Computed values

At the HSE12 level, the (11-20) face of KBiTe<sub>2</sub> [R-3m, no. 166] (thickness t = 6.8 Å) (remark: doubtful: it includes the strain energy of another functional's geometry) shows a surface energy of 0.4 J/m².
According to rev-vdW-DF2, an isolated sheet of NbS<sub>2</sub>H [R3m, no. 160] (4-layer slab) has a cleavage energy of 0.4 J/m².
According to DFT-HSE06, the (010) surface of Pt2GeSi2 [P21/m] (5.4 Å film) has a work function of 4.6 eV.
At the DFT-PBEsol level, Zr<sub>2</sub>TiFe<sub>2</sub>Cu [I4/mmm, no. 139] shows a formation energy of -0.2 eV per atom.
At the DFT-HSE06 level, LaPtSn [P31m, no. 157] shows a density of states within about 0.4 eV of the Fermi level of 0.251 states/eV per atom.
According to AM05, the point defect Y<sub>Bi</sub> in anti-ThCr2Si2-type La<sub>2</sub>BiO<sub>2</sub> (1 out of 5) has a density of states within about 0.4 eV of the Fermi level of 0.228 states/eV per atom.
At the DFT (LDA) level, the point defect Al<sub>Sn</sub> (site 2 of 2) in SnF<sub>3</sub> [Fm-3m, no. 225] (1 out of 8) (remark: doubtful) shows a net spin moment of the cell of 0.004 μB and a largest spin moment on one atom of 0.002 μB.
At the HISS level, the (100) face of Sr<sub>4</sub>CaS<sub>5</sub> [I4/mmm, no. 139] (thickness t = 8.4 Å) shows a calculated band gap of 3.5 eV.
According to MACE-MPA-0 (machine-learned potential), the point defect C<sub>S</sub> in V<sub>5</sub>S<sub>4</sub> [I4/m, no. 87] (1 out of 12) has a substitution energy of 1.7 eV.
At the SevenNet-0 (machine-learned potential) level, CoNi<sub>2</sub>InSb [P-6m2, no. 187] shows a lowest optical phonon at the zone centre (negative if imaginary) of 73.62 cm⁻¹.
According to MACE-MPA-0 (machine-learned potential), Ti<sub>4</sub>CN<sub>3</sub> [P2/c, no. 13] has a shear modulus (Hill average) of 196.4 GPa, a Young's modulus (Hill average) of 476.1 GPa, a Poisson's ratio (Hill average) of 0.212, a longitudinal speed of sound in a polycrystal of 10.08 km/s, a transverse speed of sound in a polycrystal of 6.096 km/s and an elastic Debye temperature of 942.7 K.
At the DFT-PBEsol level, the (110) surface of Heusler TiCo2Sn [Fm-3m] (4.2 Å film) shows a net magnetic moment of 0.0 μB per atom.
According to DFT-r2SCAN, the point defect Hf<sub>Sc</sub><sup>0</sup> in YSc<sub>2</sub>Hf<sub>3</sub>N<sub>6</sub> [C2/m, no. 12] (36-atom host supercell) (remark: doubtful) has a density of states within about 0.4 eV of the Fermi level of 0.209 states/eV per atom.
According to DFT-r2SCAN, the (100) face of InGa<sub>3</sub>Al<sub>2</sub>N<sub>6</sub> [C2, no. 5] (thickness t = 14.4 Å) has a surface energy of 2.1 J/m².
According to r2SCAN+D3(BJ), a neutral Sr vacancy in Sr2Mg6Zn3 [P31m] (33-atom cell, from the pure elements) (remark: doubtful: it includes the strain energy of another functional's geometry) has a formation energy of 2.9 eV.
At the PBEsol+D3 level, the point defect Va<sub>In</sub><sup>0</sup> in InAsO<sub>4</sub> [Cmcm, no. 63] (36-atom host supercell) shows a net spin moment of the cell of 3 μB and a largest spin moment on one atom of 0.654 μB.
At the WC level, Pt<sub>3</sub>B [P6<sub>3</sub>22, no. 182] shows a density of states within about 0.4 eV of the Fermi level of 0.420 states/eV per atom.
According to DFT-PBEsol, TiTaFeCo [F-43m, no. 216] has an elastic Debye temperature of 367.8 K.
At the DFT-HSE06 level, the point defect Ca<sub>Sn</sub> in Ti<sub>3</sub>Sn [Pm-3m, no. 221] (1 out of 8) shows a density of states within about 0.4 eV of the Fermi level of 0.858 states/eV per atom.
According to DFT-PBEsol, the point defect Va<sub>Al</sub><sup>0</sup> in cubic PuAl<sub>3</sub> (32-atom host supercell) (remark: not the ground state) has a mean outward shift of the defect site's first shell of neighbours of 0.003 Å and a largest shift of a host atom of 0.150 Å.
According to r2SCAN+SOC, the (010) face of AgCu<sub>5</sub> [Cmmm, no. 65] (thickness t = 10.9 Å) has a calculated band gap of 0.0 eV.
According to DFT-PBEsol, the (100) surface of stannite Cu2CdGeSe4 [I-42m] (8.6 Å film) has a calculated smallest direct gap of 0.762 eV. Experiment gives bulk Cu2CdGeSe4 (I-42m) a band gap of 1.29 eV (300 K).
At the DFT-r2SCAN level, a neutral Cu vacancy (site 1 of 3) in Sr2Cu4Ga3Sn [P-4m2] (30-atom cell) shows a density of states within about 0.4 eV of the Fermi level of 0.420 states/eV per atom.
At the DFT-PBEsol level, a neutral fluorine interstitial in Rb2NaRuF6 [Fm-3m] (30-atom cell, from the pure elements) shows a formation energy of -1.3 eV.
According to MS2, InGa2Al2P3Sb2 [C2] (remark: doubtful: it includes the strain energy of another functional's geometry) has a formation energy of -0.3 eV per atom.
According to DFT-r2SCAN, the (10-10) face of Ru<sub>2</sub>Rh [P-3m1, no. 164] (thickness t = 9.3 Å) has a work function of 4.8 eV.
According to DFT-PBEsol, Pd substituting for Ti in L12 TiAl3 [Pm-3m] (1 in 8) has a substitution energy of 0.3 eV.
According to DFT-r2SCAN, the point defect Si<sub>Al</sub> in HfRhPtAl [I-4m2, no. 119] (1 out of 8) has a substitution energy of 1.0 eV.
According to r2SCAN+D3(BJ)+SOC, BeCd4Te5 [Imm2] has a calculated smallest direct gap of 1.234 eV.
According to DFT-HSE06, vanadium incorporated on the silicon sublattice in monoclinic Cu<sub>2</sub>SiS<sub>3</sub> (dopant: V, 25%) has a calculated widest gap near the Fermi level of 0.855 eV, a calculated gap between filled and empty levels of 0.855 eV, a net spin moment of the cell of 1 μB and a largest spin moment on one atom of 1.186 μB. In experiments on undoped Cu2SiS3 (Cc), the band gap is 2.56 eV (powder).
According to HSE03, V<sub>3</sub>CrSe<sub>8</sub> [R-3m, no. 166] (remark: doubtful: the cells may be in different spin or electronic states, so their differences needn't come from the stated change) has a density of states within about 0.4 eV of the Fermi level of 0.336 states/eV per atom, a spin polarisation near the Fermi level of 65.83 % and a largest spin moment on one atom of 3.001 μB.
At the HSE12s level, the (110) face of TiNi<sub>4</sub> [I4/m, no. 87] (thickness t = 11.9 Å) shows a calculated band gap of 0.0 eV.